Experimentally, undoped Si3N4 (P31c) has an optical gap of 5.6 eV (powder, diffuse reflectance edge).
Q: What does HSE06@PBE give for Bi substituting for Si (site 1 of 2) in α-Si3N4 [P31c] (1 in 12)?
A: The theoretical largest energy gap near the Fermi level is 2.057 eV, the theoretical HOMO-LUMO energy gap ΔE_HL is 1.149 eV, the total spin magnetic moment of the cell is 1 μ_B and the largest local magnetic moment (spin contribution) is 0.146 μ_B.

Q: What does HSE03 give for the (11-20) rhombohedral InAl4P5 surface [R3m] (7.8 Å film)?
A: The CBM depth below vacuum is 4.13 eV.

Task: estimate the r2SCAN result for the (001) tetragonal In2MoO6 surface [P4_2/mnm] (19.3 Å film).
Answer: VBM depth below vacuum 4.88 eV

Task: estimate the PBEsol result for trigonal InGaBi2 [P3m1].
Answer: density of states within about 0.2 eV of the Fermi energy 0.100 states/eV per atom

Task: estimate the PBEsol result for Cl_{S} (site 2 of 4) in rhombohedral Zn5S4Se [R3m] (25% Cl) (remark: doubtful).
Answer: total spin magnetic moment of the cell 0.156 μ_B and largest local magnetic moment (spin contribution) 0.042 μ_B

Task: estimate the PBE result for trigonal Pt3NiAl6 [P3m1].
Answer: ΔE_f -0.87 eV atom⁻¹

In experiments on GaZnInO4 (R-3m), the band gap is 3.5 eV (single crystal).
Task: estimate the HSE06 result for GaZnInO4 [R3m].
Answer: theoretical largest energy gap near the Fermi level 3.019 eV and theoretical HOMO-LUMO energy gap ΔE_HL 3.019 eV

Task: estimate the PBE result for the (110) tetragonal MoCrAl surface [I4mm] (6.5 Å film) (remark: doubtful).
Answer: work function Φ 4.88 eV

Task: estimate the PBEsol result for neutral V_{Y} (site 1 of 2) in monoclinic Y2TaNbO8 [P2] (24-atom cell).
Answer: total spin magnetic moment of the cell 3 μ_B and largest local magnetic moment (spin contribution) 0.466 μ_B

Task: estimate the PBE result for a freestanding sheet of VSnSeS3.
Answer: work function Φ 5.62 eV

Q: What does PBE give for Cd2TeS [P-4m2]?
A: The K_0 is 43 GPa.

Q: What does PBE give for the (11-20) surface of hcp Ni [P63/mmc] (7.5 Å film)?
A: The magnetic moment per atom is 0.68 μ_B/atom.

Experimentally, Al0.2Ga0.8N (alloy, wurtzite, P63mc) has a band gap of 3.88 eV (film, 295 K, optical transmission).
Task: estimate the HSE06@PBE result for Ga4AlN5 [Imm2].
Answer: theoretical band gap 3.18 eV

Q: What does PET-OMAD-S (machine-learned potential) give for orthorhombic Ga2Al3AsSb4 [Imm2]?
A: The ΔE_f is -0.15 eV atom⁻¹.

Q: What does PBEsol give for a (100) film of RuNi (about 8 Å thick ({111} on the underlying cubic axes), with Co for the outermost Ni)?
A: The theoretical band gap is 0.00 eV.

Task: estimate the GLLB-SC result for monoclinic SnGe3Te4 [Cm].
Answer: theoretical band gap 0.82 eV

Q: What does r2SCAN give for the (001) epsilon-FeSi surface (6.6 Å film)?
A: The largest local magnetic moment (spin contribution) is 2.330 μ_B.

Q: What does LDA give for the (11-20) surface of Cd2Zn3S3Se2 [R3m] (5.9 Å film)?
A: The E_surf is 0.49 J m⁻².

Q: What does PBEsol give for Cd substituting for Sb in Au5Sb [R32] (1 in 4)?
A: The substitutional energy is -0.82 eV.

Q: What does HSE06 give for the (110) surface of zinc-blende AlP [F-43m] (3.9 Å film)?
A: The VBM depth below vacuum is 6.55 eV.

Measurements on MgZn2O3 (alloy, P63mc) find a band gap of 3.99 eV (film, optical transmission).
Q: What does HSE06@PBE give for neutral V_{O} (site 4 of 6) in trigonal MgZn2O3 [P3m1] (36-atom cell)?
A: The theoretical largest energy gap near the Fermi level is 2.651 eV and the theoretical HOMO-LUMO energy gap ΔE_HL is 2.651 eV.

Q: What does r2SCAN give for the (100) orthorhombic Ag2CuSn surface [Pmn2_1] (6.9 Å film)?
A: The work function Φ is 4.48 eV.

Task: estimate the r2SCAN result for a freestanding sheet of Bi2Sb2SeSTe4.
Answer: CBM depth below vacuum 4.40 eV

In the lab, Ag2CO3 (P21/m) shows an optical gap of 2.36 eV (from a Tauc plot for an indirect gap, at an unstated temperature, by diffuse reflectance, on a powder).
Task: estimate the HSE06@PBE result for monoclinic Ag2CO3.
Answer: theoretical band gap 1.82 eV

In experiments on bulk SiC (4H, P63mc), the band gap is 3.3 eV (approximate).
Task: estimate the HSE06@PBE result for the (10-10) surface of 4H-SiC [P63mc] (10.7 Å film, hydrogen-capped).
Answer: theoretical band gap 3.58 eV

Task: estimate the optB88-vdW result for a neutral Ge vacancy (site 4 of 7) in Ge7Si5 [P3m1] (48-atom cell) (remark: doubtful: the moment doesn't fit the electron count, so bands are partly filled on this k-mesh).
Answer: total spin magnetic moment of the cell 0.667 μ_B and largest local magnetic moment (spin contribution) 0.128 μ_B

Q: What does PBE give for the (11-20) trigonal SnSi5 surface [P3m1] (7.9 Å film, hydrogen-capped) (remark: doubtful: it includes the strain energy of another functional's geometry)?
A: The surface energy referenced to the bulk and molecular H2 is 0.069 J m⁻².

Q: What does WC give for the (001) MoAlB MAB phase surface [Cmcm] (6.2 Å film)?
A: The density of states within about 0.2 eV of the Fermi energy is 0.694 states/eV per atom.

Q: What does AM05 give for trigonal Sc2InY3Al6N12 [P31m] (remark: doubtful: it includes the strain energy of another functional's geometry)?
A: The E_mix (ref. InYAl2N4 and ScYAl2N4, both P3m1) is 3.833 meV per atom.

In the lab, bulk ZrO2 (phase not stated) shows a band gap of 5.8 eV (indirect).
Q: What does PBEsol give for the (001) rutile-type ZrO2 surface [P4_2/mnm] (8.1 Å film)?
A: The theoretical band gap is 3.04 eV.

Q: What does PBE0@PBE give for the (110) cubic CsKSnCl6 surface [F-43m] (3.7 Å film)?
A: The theoretical direct band gap is 5.150 eV.

Task: estimate the r2SCAN result for neutral Sr_{Al} in MgCu2-type SrAl2 (48-atom cell).
Answer: average outward displacement of the defect's nearest neighbors 0.223 Å and maximum displacement of a host atom from its unrelaxed position 0.243 Å